First-principles data

* KNaNiF$_{4}$ (Fmm2, No. 42), P = 2.5 GPa: LDA largest single-site spin moment (m$_{max}$) 1.510 Bohr magnetons
* Hg$_{4}$CdSeTe$_{4}$ (R3m, No. 160): PET-OMAD-S (machine-learned potential) (remark: without LO-TO splitting) highest phonon wavenumber at q = 0 (without LO–TO splitting) 161 cm-1
* AgAuNi$_{4}$Sn$_{4}$ (Pm, No. 6), uniaxial strain ∥ [010]: +2.4%: vdW-DF2 DOS within ~0.2 eV of E$_{F}$ 0.361 states/eV per atom
* Ca$_{3}$WO$_{6}$ (R$\bar{3}$, No. 148): PBEsol (remark: without LO-TO splitting) highest phonon wavenumber at q = 0 (without LO–TO splitting) 795 cm-1 [expt.: Ca3WO6 (P21/c): highest zone-centre phonon 811 cm⁻¹ (powder, Raman)]
* HfTi$_{3}$N$_{4}$Cl$_{4}$ (Cmm2, No. 35): PET-OMat-S+D3(BJ) (machine-learned potential) V/N 17 Å³ per atom
* SiGe (R3m), +1% biaxial strain in the (11-20) plane: r2SCAN hole effective mass m$_{h}$* harmonically averaged over directions 0.141 m₀
* AsCl6K2Na (Fm-3m), at 4 GPa: GW (G0W0@PBE) calculated min. direct gap 5.115 eV
* ZrMoS$_{5}$ (I4mm, No. 107), P = 6 GPa: r2SCAN DOS within ~0.2 eV of E$_{F}$ 0.408 states/eV per atom
* anatase HfO$_{2}$: PBE0@PBE calculated energy band gap 7.0 eV [expt.: HfO2 (monoclinic, P21/c): band gap 5.7 eV]
* K$_{4}$P$_{3}$I$_{3}$ (Cm, No. 8): PET-OMAD-S (machine-learned potential) (remark: without LO-TO splitting) highest phonon wavenumber at q = 0 (without LO–TO splitting) 811 cm-1
* tetragonal perovskite KNbO$_{3}$, -2.25% uniaxial deformation along [110], cell otherwise fixed: r2SCAN static dielectric constant 494 [expt.: unstrained KNbO3 (Amm2): static permittivity 1000 (component associated with r42)]
* TaMoC$_{2}$ (P4/mmm, No. 123), uniaxial strain ∥ [110]: -2%: r²SCAN+D3(BJ) calculated energy band gap 0.0 eV
* TiWO$_{5}$ (Pmc2$_{1}$, No. 26): LAK (remark: doubtful: it includes the strain energy of another functional's geometry) formation energy -2.7 eV per atom
* TaTiC$_{2}$ (P4/mmm, No. 123), P = 5 GPa: LAK DOS within ~0.2 eV of E$_{F}$ 0.263 states/eV per atom, average Fermi velocity 7.856 10⁵ m/s
* AlB$_{3}$N$_{4}$ (Pmm2, No. 25): MACE-MPA-0 (machine-learned potential) (remark: doubtful: it includes the strain energy of another functional's geometry) formation energy -0.9 eV per atom
* sphalerite ZnSe, ε$_{biax}$ = +1% in the (001) plane: PBEsol0 calculated energy band gap 2.4 eV [expt.: unstrained ZnSe (F-43m): band gap 2.67 eV (300 K, direct)]
* pyrite-type MgTe2 (Pa-3), +3% biaxial strain in the (111) plane: PBEsol (remark: doubtful) mean high-frequency relative permittivity 10.86, static refractive index n(0) averaged over directions 3.296
* Be3MgO4 (I-42m), -1% biaxial strain in the (100) plane: PBE V/N 8 Å³ per atom
* MnZnTe$_{2}$ (P$\bar{4}$m2, No. 115): revPBE calculated energy band gap 1.2 eV [expt.: MnZnTe2 (alloy, F-43m): optical gap 2.0 eV (UV-vis-NIR absorption edge)]
* C$_{5}$SiN$_{8}$ (I$\bar{4}$, No. 82): PBE (remark: doubtful: it includes the strain energy of another functional's geometry) formation energy 0.5 eV per atom
* GeVCSn (P-4m2): PET-OMat-S (machine-learned potential) V/N 19 Å³ per atom
* WSn3S8 (Imm2), on the lattice of WMo3S8: PBE+D3(BJ) ⟨d$_{NN}$⟩ 2.394 Å, mean Sn-site bond distance (CN = 6) 2.542 Å
* stannite Cu$_{2}$HgGeS$_{4}$: SevenNet-0+D3(BJ) (machine-learned potential) softest optical mode frequency at q = 0 (negative if unstable) 40.64 cm-1
* Si$_{2}$C$_{3}$ (Imma, No. 74), P = 9 GPa: rev-vdW-DF2 (remark: doubtful: the k-mesh, or the interpolation on it, may be too coarse) DOS within ~0.2 eV of E$_{F}$ 0.233 states/eV per atom